[HISS] CsBr3 in R-3m, no. 166: theoretical E_gap = 3.87 eV
[M08-SO] 1T-HfSe2 in P-3m1, -0.75% biaxial strain in the (0001) plane: theoretical E_gap = 3.25 eV [observed: unstrained HfSe2 (CdI2 type, P-3m1): band gap = 1.13 eV (indirect, optical absorption)]
[r²SCAN] ordered In0.5Al0.5Sb in R3m, no. 160: theoretical E_gap = 0.84 eV
[HISS] L10 MnPd in P4/mmm: theoretical E_gap = 0.00 eV
[r²SCAN] ordered Mg0.75Hg0.25O in P-6m2, no. 187: theoretical E_gap = 0.25 eV
[r2SCAN+SOC] ZrAg5Ga in P4/mmm, no. 123, lattice parameters set to ZrPd5Ga values: theoretical E_gap = 0.00 eV
[HSE06] La4Co3IrGe4 in I-42m, no. 121: theoretical E_gap = 0.00 eV
[HSE06] ordered Si0.5Sn0.5 in P3m1, no. 156, under biaxial strain of -1.2% in the (10-10) plane: theoretical E_gap = 0.00 eV
[DD-r2SCANH] SnGeAs2Se2 in Pnna: theoretical E_gap = 2.10 eV
[HSE06] InSb in P4/nmm, no. 129: theoretical E_gap = 0.00 eV [observed: InSb (F-43m): band gap = 0.16 eV]
[r2SCAN+D3(BJ)-ATM] ordered Mg0.25Cd0.75Se0.75S0.25 in R3m, no. 160: theoretical E_gap = 1.68 eV
[r²SCAN] ordered In0.2Ga0.4Al0.4N in R3m, no. 160: theoretical E_gap = 1.28 eV
[PBEsol] CaLaAuNi in Amm2: theoretical E_gap = 0.00 eV
[r2SCAN-L] SnTiS2Se2 in P3m1, no. 156: theoretical E_gap = 0.26 eV
[r²SCAN] Ga5N2As3 in R3m, no. 160, at 3 GPa: theoretical E_gap = 0.00 eV
[SCAN] Mo3CP2 in R32, no. 155: theoretical E_gap = 0.00 eV
[HSE06] VPd2 in Immm, no. 71, under uniaxial strain of -2.4% in the [001] direction, other dimensions fixed: theoretical E_gap = 0.00 eV
[HSE06] TiNi5 in Cmmm, -3% uniaxial strain along [001]: theoretical E_gap = 0.00 eV
[HSE06] KRbMg3GeP4 in P2, no. 3: theoretical E_gap = 1.63 eV
[GW (G0W0@r2SCAN)] Na3BiS4 in I-42m, no. 121, lattice parameters set to Ag3BiS4 values: theoretical E_gap = 3.27 eV
[HSE06] CdAlB4 in Immm, no. 71, lattice parameters set to MgAlB4 values: theoretical E_gap = 0.00 eV
[HSE06] SrLa2SnO6 in R3, no. 146: theoretical E_gap = 5.10 eV
[optB88-vdW] TaNiGa in F-43m, no. 216, +2% biaxial strain in (001), no Poisson relaxation: theoretical E_gap = 0.16 eV
[DD-RSH-CAM] ordered ScOCl0.5Br0.5 in Pmm2, no. 25: theoretical E_gap = 6.59 eV